Computed values

hexagonal-diamond Ge in P63/mmc by SCAN → softest optical mode frequency at q = 0 (negative if unstable) 54.34 cm-1
tetragonal Li2BiCl5 in I4/m by SevenNet-l3i5+D3(BJ) (machine-learned potential) → Voigt–Reuss–Hill shear modulus 10.33 GPa, VRH Young's modulus 26.77 GPa, second-order elastic constant C11 39.80 GPa, second-order elastic constant C12 7.67 GPa, second-order elastic constant C13 8.36 GPa, second-order elastic constant C33 77.08 GPa
cubic PbHfO3 in Pm-3m, started as Pm-3m by PBE → atomic volume 14 Å3/atom; vs observed: PbHfO3 (Pbam): volume = 14.10 Å³/atom (100 K, diffraction)
monoclinic Y4BiAsO4 in C2/m, ε_[010] = -1.5%, uniaxial by MACE-MPA-0 (machine-learned potential) → atomic volume 19 Å3/atom
orthorhombic InGaAl3P5 in Imm2 by PBEsol → longest In bond length in the first coordination shell 2.513 Å
trigonal MnNiAsBr in P3m1, at 12 GPa by PBEsol → DOS within ~0.2 eV of EF 0.544 states/eV per atom, Fermi velocity averaged over the Fermi surface 2.673 10⁵ m/s, spin polarization around the Fermi energy 8.22 %, maximum site-projected spin moment 2.857 μ_B
B20 cobalt monosilicide in P213 by PBEsol → lattice parameter a 4.386 Å, theoretical density 6.849 g/cc, mean nearest-neighbor separation 2.298 Å, shortest Si nearest-neighbour distance 2.298 Å, longest Si bond length in the first coordination shell 2.715 Å; vs observed: a = 4.447 Å (FeSi type (B20), X-ray diffraction), density = 6.56 g/cm³ (300 K)
tetragonal lead titanium oxide, (110)-plane biaxial strain: -0.8% by PET-MAD-S 1.6 (machine-learned potential) → atomic volume 13 Å3/atom; vs observed: unstrained PbTiO3 (P4mm): volume = 12.66 Å³/atom (90 K, diffraction)